First-principles data

CH3N3O2S (P-1), +1% uniaxial strain along [001] by rVV10 (remark: doubtful) → direction-averaged hole mass mh (harmonic mean) 4.544 mₑ
Cu2BaSiSe4 (I222, No. 23), +1.6% uniaxial deformation along [100] by HSE06 → theoretical lowest direct bandgap 1.711 eV, elastic strain energy 1.376 meV per atom, longitudinal stress in uniaxial tension (+) or compression (−) 1.107 GPa [experiment: unstrained Cu2BaSiSe4 (P3221): band gap = 2.62 eV (powder)]
In5AlN3As3 (P3m1) by PBEsol → near-Fermi-level density of states (DOS, window half-width ≈ 0.4 eV) 0.203 states/eV per atom
beryllium cadmium selenide (BeCd5Se6) (P3m1, No. 156) by SevenNet-l3i5 (machine-learned potential) → Hill shear modulus 11.65 GPa, Young's modulus (Voigt–Reuss–Hill average) 32.27 GPa, elastic stiffness constant C11 57.78 GPa, elastic stiffness constant C12 42.24 GPa, elastic stiffness constant C13 34.25 GPa, elastic stiffness constant C33 85.46 GPa
Mn2PtPdNi2 intermetallic (P4/mmm, No. 123) by HSE06 → formation energy -0.38 eV/atom
L12 SnPt3, +3.6% [110]/[001] shear strain by HSE06 → near-Fermi-level density of states (DOS, window half-width ≈ 0.2 eV) 0.220 states/eV per atom, average Fermi velocity 3.814 10⁵ m/s, elastic strain energy 6.029 meV per atom, τ 3.291 GPa
Ni5In2 intermetallic (Cccm, No. 66) by r2SCAN+rVV10 → near-Fermi-level density of states (DOS, window half-width ≈ 0.4 eV) 0.934 states/eV per atom
RuPt2AgRh4 intermetallic (R-3m, No. 166) by r2SCAN → density ρ 13.98 g/cm³, ⟨dNN⟩ 2.650 Å, unit-cell edge length a 4.386 Å, cell parameter along the c axis 21.61 Å, Rh-site bond length averaged over the 8 nearest neighbours 2.693 Å
Nb (Im-3m, No. 229), ε_biax = +1.6% in the (110) plane, all other strains zero by r2SCAN → reflectance at 589 nm 52.07 %, Im(ñ) at 589 nm 3.007, RI at 193 nm 0.722, Im(ñ) at 193 nm 2.763 [experiment: unstrained Nb (Im-3m): refractive index = 2.26 (at 472 nm, bulk sample)]
RhNi2Cu2Al5 intermetallic (P4mm, No. 99), +0.5% biaxial strain parallel to (001) by r2SCAN → unit-cell edge length a 2.955 Å, cell parameter along the c axis 14.37 Å, density ρ 6.381 g/cm³, ⟨dNN⟩ 2.518 Å, minimum distance from Ni to its nearest neighbors 2.473 Å, longest center-to-vertex distance in the Ni coordination polyhedron 2.955 Å
Ge2SeTe (Cm) by rev-vdW-DF2 (remark: without LO-TO splitting) → maximum zone-center phonon frequency (no LO-TO splitting) 198 1/cm
GeSiO3 (Pm-3m) by rev-vdW-DF2+U → energy at which optical absorption first reaches 10 per micrometre 3.528 eV, reflectance at 589 nm 22.73 %, RI at 589 nm 2.822, Im(ñ) at 589 nm 0.000, RI at 193 nm 1.945, Im(ñ) at 193 nm 1.736